DFT results

## Bi<sub>4</sub>Te<sub>5</sub>Se (space group Cm, no. 8), (010) slab
r2SCAN+rVV10 results
surface formation energy: 0.58 J/m^2

## Sb4Se3S3 (space group Pmc21)
QSGW results
calculated band-gap energy: 1.70 eV
lab value: Sb4Se3S3 (alloy, Pnma): band gap 1.33 eV (nanostructure, optical absorption)

## Ti<sub>3</sub>PdO (space group I4/mcm, no. 140)
r²SCAN results
volume per atom: 13.7 Å³/atom

## YAu (space group Cmcm)
r²SCAN results
enthalpy of formation: -0.96 eV/atom

## Mg3Pd3Zn2 (space group R3m)
r2SCAN+rVV10 results
elastic shear modulus: 25 GPa
E-modulus: 68 GPa

## Ti<sub>4</sub>GeN<sub>3</sub> (space group P6<sub>3</sub>/mmc, no. 194)
r²SCAN results
elastic shear modulus: 140 GPa
E-modulus: 347 GPa

## Ti<sub>2</sub>W<sub>2</sub>C<sub>3</sub> (space group C2/m, no. 12)
r²SCAN results
volume per atom: 11.2 Å³/atom

## Fe2Co5Be (space group Pbam)
r²SCAN results
volume per atom: 10.7 Å³/atom

## Ti<sub>6</sub>Al<sub>2</sub>O (space group Fm-3m, no. 225)
r²SCAN results
magnetic moment per atom: 0.00 Bohr magnetons per atom

## rock-salt PbSe (space group Fm-3m)
optB86b-vdW results
magnetic moment per atom: 0.00 Bohr magnetons per atom

## BaTi(AsO<sub>4</sub>)<sub>2</sub> (space group C2/m, no. 12)
r2SCAN+rVV10 results
magnetic moment per atom: 0.00 Bohr magnetons per atom

## rock salt ZnSe
r2SCAN+rVV10 results
enthalpy of formation: -0.54 eV/atom
lab value: ZnSe (stilleite, F-43m): formation enthalpy -163 kJ/mol

## Sr<sub>2</sub>RuN<sub>2</sub> (space group I4/mmm, no. 139)
r2SCAN+rVV10 results
enthalpy of formation: -0.64 eV/atom

## Hf<sub>2</sub>CuN (space group P6<sub>3</sub>/mmc, no. 194), (0001) slab
r²SCAN results
surface formation energy: 1.84 J/m^2

## Ga<sub>2</sub>SnTe<sub>4</sub> (space group I-4, no. 82)
r2SCAN+rVV10 results
enthalpy of formation: -0.27 eV/atom

## HgGaSbTe (space group R3m, no. 160)
r2SCAN+rVV10 results
bulk elastic modulus: 49 GPa

## C<sub>6</sub>Te<sub>2</sub>F<sub>12</sub> (space group P2<sub>1</sub>/c, no. 14)
r²SCAN results
calculated band-gap energy: 2.14 eV

## Ba<sub>3</sub>InN (space group C2/m, no. 12), (110) slab
r²SCAN results
surface formation energy: 0.35 J/m^2

## LaZn3As3 (space group Pnma), (100) surface
r2SCAN+D4 results
surface formation energy: 0.60 J/m^2

## Ra3WN4 (space group Pbca)
r²SCAN results
magnetic moment per atom: 0.00 Bohr magnetons per atom

## YGa<sub>7</sub>Se<sub>20</sub> (space group Cm, no. 8)
rev-vdW-DF2 results
enthalpy of formation: -0.47 eV/atom

## NdSbSe (space group P4/nmm)
r2SCAN+rVV10 results
bulk elastic modulus: 73 GPa

## Th<sub>4</sub>C<sub>2</sub>O (space group C2/m, no. 12), (201) slab
the study of adsorption in HSE06 (starting from r2SCAN's structures) results
HSE06 ΔE<sub>ads</sub>(H): -1.25 eV

## Zr5CuSb3 (space group P63/mcm), (0001) surface
r2SCAN+rVV10 results
surface formation energy: 1.71 J/m^2

## BaMg<sub>2</sub>Sb<sub>2</sub> (space group P-3m1, no. 164), (10-11) slab
band alignment in G0W0 (on r2SCAN's bands) results
ionization energy (G0W0): 4.51 eV
E<sub>vac</sub> − E<sub>CBM</sub> (G0W0, most stable face): 2.79 eV

## PrMnCoGe<sub>2</sub> (space group I-4m2, no. 119)
r²SCAN results
bulk elastic modulus: 95 GPa

## α-B<sub>2</sub>O<sub>3</sub> (space group P3<sub>1</sub>21, no. 152)
r2SCAN+rVV10 results
calculated band-gap energy: 7.38 eV
lab value: band gap 9.0 eV (α, hexagonal)

## LiAu<sub>2</sub>Si (space group Pnma, no. 62), (301) slab
r²SCAN results
WF: 4.43 eV

## Mn<sub>7</sub>Ge (space group I4mm, no. 107)
r²SCAN results
remark: the magnetic order is undecided
magnetic moment per atom: 0.00 Bohr magnetons per atom

## HgAlI4 (space group P-1)
r2SCAN+rVV10 results
bulk elastic modulus: 12 GPa

## Ba<sub>2</sub>SnO<sub>4</sub> (space group P4/mmm, no. 123)
HSE06 results
calculated band-gap energy: 3.16 eV

## Pb<sub>27</sub>Sn<sub>8</sub>MoTe<sub>36</sub> (space group Pmm2, no. 25)
r2SCAN+rVV10 results
remark: the magnetic order is undecided
maximum magnetic moment on an individual atom: 2.80 Bohr magnetons
magnetization: 0.02 T
absolute spin polarisation at the Fermi level: 87 %
energy change from FM to the most stable non-FM ordering: 1 meV per magnetic atom